Calculated properties

[r²SCAN+U] Cs3Fe3Ru4O16 [P-43m]: maximum atomic magnetic moment μ_max = 3.58 μB, magnetic polarization J = 0.07 T, min(E_non-FM) − EFM = -294 meV per magnetic atom
[r²SCAN] U3N5 [C2/c]: maximum atomic magnetic moment μ_max = 0.95 μB, magnetic polarization J = 0.31 T, min(E_non-FM) − EFM = 6 meV per magnetic atom
[r²SCAN+U] Ni3ZrO5 [P-1]: maximum atomic magnetic moment μ_max = 1.68 μB, magnetic polarization J = 0.00 T, min(E_non-FM) − EFM = -90 meV per magnetic atom
[r²SCAN+rVV10] GeIrF8 [P-1]: maximum atomic magnetic moment μ_max = 0.44 μB, magnetic polarization J = 0.00 T
[r²SCAN] Ba2Mn2NiZn4Ge3As2 [I4/mmm]: maximum atomic magnetic moment μ_max = 3.97 μB, magnetic polarization J = 0.00 T, modulus of the electron spin polarization P(EF) = 0.00 %, min(E_non-FM) − EFM = -374.5 meV per magnetic atom
[r²SCAN+U] cubic perovskite strontium cobaltite: maximum atomic magnetic moment μ_max = 2.44 μB, magnetic polarization J = 0.60 T, modulus of the electron spin polarization P(EF) = 13 %, min(E_non-FM) − EFM = 6 meV per magnetic atom [expt.: ordered moment = 2.5 μB (cubic perovskite, single crystal, for Co, high-pressure synthesis), net moment = 0.5 μB/atom (on a bulk sample)]
[r²SCAN+U] NiPd2O5 [Cc]: maximum atomic magnetic moment μ_max = 1.61 μB, magnetic polarization J = 0.00 T, modulus of the electron spin polarization P(EF) = 0.00 %, min(E_non-FM) − EFM = -10 meV per magnetic atom
[r²SCAN] ZrMo2O5 [Cmcm]: maximum atomic magnetic moment μ_max = 0.89 μB, magnetic polarization J = 0.00 T, min(E_non-FM) − EFM = -166 meV per magnetic atom